1. MgHg2STe2 (space group P3m1): SG4 C44 11.31 GPa, Voigt-Reuss-Hill Poisson ratio ν_VRH 0.356, longitudinal sound speed in the polycrystalline material 3.058 km s⁻¹, shear sound speed (polycrystalline) 1.446 km s⁻¹, Debye temperature ΘD from the average sound velocity 155.2 K
2. Al3 O2 S1 Y9 (space group P-3m1): DFT-HSE06 D(E) averaged from about 0.4 eV below to about 0.4 eV above EF 0.551 states/eV per atom
3. CH3Cl3Sn (space group Pnma), +3.6% shear strain between [001] and [010]: r²SCANh calculated electronic band gap 5.03 eV
4. Au-Cu-In compound AuCu4In (space group Cmmm): r²SCAN+rVV10 ΔHf -0.04 eV/atom
5. Mn-Pd-Cu compound Mn2Pd5Cu (space group I4/mmm): MACE-MPA-0 (machine-learned potential) Voigt–Reuss–Hill shear modulus 58.68 GPa, VRH Young's modulus 154.6 GPa, C11 225.2 GPa, C12 71.91 GPa, C13 124.0 GPa, C33 177.3 GPa
6. Ba-Pd-Li-Ga compound Ba2PdLi3Ga4 (space group P-4m2): PET-OMat-S (machine-learned potential) (remark: without LO-TO splitting) highest-frequency Γ mode without LO–TO splitting 362 cm-1
7. MgHg3S2Se2 (space group R-3m): DFT-HSE06 D(E) averaged from about 0.2 eV below to about 0.2 eV above EF 0.247 states/eV per atom
8. Co-Ag-Cu-Ni compound Co2Ag2CuNi (space group C2/m): DFT-HSE06 calculated electronic band gap 0.00 eV
9. LiLuO2 (space group I41/amd), +0.75% biaxial strain in the (110) plane: TASK hole effective mass (harmonic mean over directions) 1.134 m0
10. C1 N1 O1 Rb1 (space group R3m), constrained to the KNCO lattice: optB88-vdW (remark: without LO-TO splitting) highest-frequency Γ mode without LO–TO splitting 2183 cm-1
11. hafnium oxide (HfO2) (space group Pnma): DFT-HSE06 calculated direct band gap 6.115 eV; vs experiment: HfO2 (monoclinic, P21/c): smallest direct gap = 5.61 eV (powder, 300 K, diffuse reflectance)
12. Mn-Ga-Al compound MnGaAl2 (space group I4/mmm): DFT-PBEsol net magnetic moment μ 0.46 Bohr magnetons per atom